Simulation summary

Calculations on Sn(Cd)^{0} in CdO3Sn in C2/m, #12 (cell size N_atoms = 30) with HSE06@PBE (remark: doubtful) yield a calculated widest gap near the Fermi level of 1.422 eV. Experimentally, undoped CdO3Sn (Pnma) has a band gap of 3.0 eV (powder).
Calculations on Cs(Ba) in double perovskite Ba2CaO6Os (1 out of 8) with PBEsol (remark: not the ground state) yield a net spin moment of the cell of 5.247 μB and a largest spin moment on one atom of 0.816 μB.
With PBEsol, we obtain for the (11-20) surface of Zn4SSe2Te in P3m1 (6.0 Å film) a calculated smallest direct gap of 2.215 eV.
Calculations on a (100) slab of IrO2 in P4_2/mnm, #136 (9.0 Å thick film) with PBE yield a work function of 6.31 eV.